Computed values

compound, space group, case, functional, remark, total magnetic moment per atom [Bohr magnetons per atom], experimental value
Al2Mn3Ta3, "R3m, #160", using the V3Mn3Al2 cell parameters, DFT (PBE), -, 0.0, -
Mn3S4, "Fd-3m, #227", -, HSE06 hybrid DFT, not the ground state, 1.9, -
Na4RuIrO6, C2, +1% uniaxial strain along [100], HSE06@PBE, -, 0.2, -
ZnFe3N, "Pm-3m, #221", -, DFT (PBE), doubtful, 0.9, "saturation moment per atom 0.9576 μB (5 K, magnetometry)"
Sn2NiFe, "P6/mmm, #191", under 12 GPa, DFT (PBE), -, 0.4, -
Na2IrO3, C2/m, -1.5% biaxial strain in the (001) plane, DFT (PBE), -, 0.2, -
CaEu, "P4/mmm, #123", -, r2SCAN meta-GGA, not the ground state, 4.0, -
AgSbVO4, P4322, -, r2SCAN meta-GGA, -, 0.0, -
AlNi6Pd, "P4/mmm, #123", +0.8% biaxial strain parallel to (001), DFT (PBEsol), -, 0.3, -
rhombohedral FeBiO3, -, -, rSCAN, not the ground state, 1.0, "FeBiO3 (perovskite): saturation moment per atom 0.01 μB (in a saturating field, 5 K, weak ferromagnetism of canted antiferromagnet, epitaxial film, SQUID magnetometry)"
Co2PdPtNi2, P3m1, -, r2SCAN+rVV10, -, 1.0, -
PdPtFeMn, "Pmmm, #47", -, DFT-LDA, not the ground state, 1.4, -